{"compound": "HfTi3", "space_group": "P-6m2", "method": "GGA-PBEsol", "electronic density of states near the Fermi level (within about 0.2 eV) [states/eV per atom]": 1.034, "average Fermi velocity [10⁵ m/s]": 2.506}
{"compound": "Mo4S4Se3Te", "space_group": "P3m1", "system": "under biaxial strain of +1.5% in the (0001) plane", "method": "PBE+D3(BJ)", "calculated VBM–CBM gap [eV]": 0.0}
{"compound": "AuInSb2", "space_group": "P-4m2", "method": "PET-MAD-S 1.6 (machine-learned potential)", "remark": "doubtful: it relaxed to a cell whose proportions differ from the given one's by over 8%; without LO-TO splitting", "highest-frequency Γ mode without LO–TO splitting [cm-1]": 170}
{"compound": "Ni3Co3Fe2", "space_group": "P-4m2", "method": "PET-OMat-S (machine-learned potential)", "B_0 [GPa]": 175}
{"compound": "CaTiO3", "space_group": "Amm2", "measured": "CaTiO3 (Pnma): volume 11.17 Å³/atom (298 K, diffraction)", "method": "rigid-ion Morse (force field)", "remark": "doubtful", "V/N [A^3/atom]": 11}
{"compound": "Al4NiCo2Mn", "space_group": "Cmmm", "method": "GGA-PBE", "magnetic moment per atom [μB per atom]": 0.1}
{"compound": "Ni3GeO4", "space_group": "Cm", "system": "under uniaxial strain of -1% in the [001] direction", "method": "rev-vdW-DF2", "longest O–X distance (X = first-shell neighbor) [Å]": 2.367, "mean transverse normal strain [%]": 0.349}
{"compound": "zirconium trichloride (ZrCl3)", "space_group": "P63/mcm", "system": "under biaxial strain of -3.6% in the (10-10) plane", "method": "LDA", "calculated VBM–CBM gap [eV]": 0.0}
{"compound": "GeSi2C2", "space_group": "R3m", "system": "under biaxial strain of -0.8% in the (0001) plane", "method": "PET-MAD-S 1.6 (machine-learned potential)", "total energy per atom referenced to zero strain [meV/atom]": 1.753, "avg. in-plane stress (+ = tension) [GPa]": -2.829}
{"compound": "LaYLu2O6", "space_group": "Pm", "system": "+2% uniaxial strain along [100], other dimensions held", "method": "revTPSS", "calculated minimum direct band gap [eV]": 3.537}
{"compound": "Sn4MoS10", "space_group": "P-3m1", "method": "GGA-PBE", "electronic density of states near the Fermi level (within about 0.4 eV) [states/eV per atom]": 0.221}
{"compound": "VMoTe4", "system": "sheet, on the lattice of WMoTe4", "method": "r²SCAN", "electronic density of states near the Fermi level (within about 0.2 eV) [states/eV per atom]": 0.588}